compound; space group; system; functional; volume [A^3/atom]; observed
tetragonal AGS; -; -; PBE; 22.4; volume 21.15 Å³/atom (diffraction)
Ta3Mo; P4/mmm; -; EAM (force field); 17.3; -
HfZr₂C₃; #139; -; PET-OMAD-S (machine-learned potential); 12.6; -
Nowotny–Juza lithium zinc phosphide; -; -; PBEsol; 15.2; volume 16.08 Å³/atom (diffraction)
double perovskite barium magnesium tungstate; -; under an applied pressure of 5 GPa; PET-OMat-S (machine-learned potential); 13.4; Ba2MgWO6 (Fm-3m) at ambient pressure: volume 13.35 Å³/atom (diffraction)
ceria (cerium(IV) oxide); -; (001)-plane biaxial strain: +0.75%; PET-OMat-S+D3(BJ) (machine-learned potential); 13.5; unstrained CeO2 (Fm-3m): volume 13.20 Å³/atom (diffraction)
HfPtSi; #216; (111)-plane biaxial strain: -1.5%; RPBE; 19.0; unstrained HfPtSi (Pnma): volume 15.91 Å³/atom (diffraction)
AlB₂N₂P; #156; (0001)-plane biaxial strain: -0.75%; r2SCAN; 9.4; -
HfTiNbN₃; #107; -; r2SCAN; 10.8; -
L1₁-ordered PtCu; -; under an applied pressure of 1.5 GPa; MEAM (force field); 13.7; -
tetra-auricupride (AuCu); -; under an applied pressure of 6 GPa; r2SCAN; 14.1; AuCu (P4/mmm) at ambient pressure: volume 14.39 Å³/atom (diffraction)
B1 niobium(IV) carbide; -; under an applied pressure of 6 GPa; MEAM (force field); 11.7; NbC (Fm-3m) at ambient pressure: volume 11.16 Å³/atom (diffraction)